Simulation summary

compound  space group  case  theory  remark  result  expt.
PbCuO2  P4/mmm  -  LDA  -  density of states within about 0.2 eV of the Fermi level 0.341 states/eV per atom; mean Fermi velocity 4.679 10⁵ m/s  -
gallium germanide (Ga3Ge2)  P4/mbm  -  LDA  -  density of states within about 0.2 eV of the Fermi level 0.457 states/eV per atom  -
Li4SnSiP4  Amm2  -  PBE  -  density of states within about 0.2 eV of the Fermi level 0.215 states/eV per atom  -
iron iodide (FeI2)  -  sheet, +2.4% biaxial strain in its plane  r2SCAN  -  density of states within about 0.2 eV of the Fermi level 1.038 states/eV per atom; spin polarisation near the Fermi level -100 %; largest spin moment on one atom 3.444 μB; mean in-plane stress, positive in tension 1.063 N/m  -
Sn2C3Si3  Cm  +1.5% uniaxial strain along [001]  r2SCAN  -  density of states within about 0.2 eV of the Fermi level 0.125 states/eV per atom; energy relative to the unstrained cell 2.354 meV/atom; uniaxial stress, positive in tension 3.357 GPa  -
intermetallic AgInCuSn  Pm  at 3 GPa  PBEsol  -  density of states within about 0.2 eV of the Fermi level 0.337 states/eV per atom  -
intermetallic ReMn5Pt2  Amm2  -2.4% uniaxial strain along [001]  PBE  -  density of states within about 0.2 eV of the Fermi level 0.550 states/eV per atom  -
LiAgH2O2  Pm  -  PBEsol  -  density of states within about 0.2 eV of the Fermi level 0.037 states/eV per atom  -
ZrTaSi2  R-3m  -  PBE  -  density of states within about 0.2 eV of the Fermi level 0.582 states/eV per atom; mean Fermi velocity 4.315 10⁵ m/s; Drude plasma energy (mean over directions) 4.345 eV; Drude plasma energy (in the basal plane) 4.356 eV; Drude plasma energy (along c) 4.321 eV; resistivity times mean free path, ρλ (mean over directions) 12.94 10⁻¹⁶ Ω m²  -
ordered Hf0.5Ti0.5Si  Pmmm  -  PBEsol  -  density of states within about 0.2 eV of the Fermi level 0.518 states/eV per atom; mean Fermi velocity 4.335 10⁵ m/s  -
ordered Ru2Ge0.5Si0.5  P-6m2  -  r2SCAN  -  density of states within about 0.2 eV of the Fermi level 0.865 states/eV per atom; spin polarisation near the Fermi level -48.21 %; largest spin moment on one atom 1.086 μB  -
intermetallic MnFe2Co  P3m1  -  WC  -  density of states within about 0.2 eV of the Fermi level 1.316 states/eV per atom; mean Fermi velocity 2.803 10⁵ m/s  -
intermetallic NiBe  Pm-3m  -  revTPSS  -  density of states within about 0.2 eV of the Fermi level 0.474 states/eV per atom; mean Fermi velocity 4.495 10⁵ m/s; shear modulus (Hill average) 105.3 GPa; Young's modulus (Hill average) 268.2 GPa; elastic constant C11 275.4 GPa; elastic constant C12 158.4 GPa  Young's modulus 186 GPa
intermetallic Ta3W4Ag  Pm  +1% uniaxial strain along [010]  r2SCAN  -  density of states within about 0.2 eV of the Fermi level 0.670 states/eV per atom  -
WNbC  P3m1  on the lattice of TaNbC  r2SCAN  -  density of states within about 0.2 eV of the Fermi level 0.386 states/eV per atom; mean Fermi velocity 6.261 10⁵ m/s  -
Laves phase Bi2K  -  +1.2% biaxial strain in the (001) plane  PBE+D3(BJ)  doubtful  density of states within about 0.2 eV of the Fermi level 0.606 states/eV per atom  -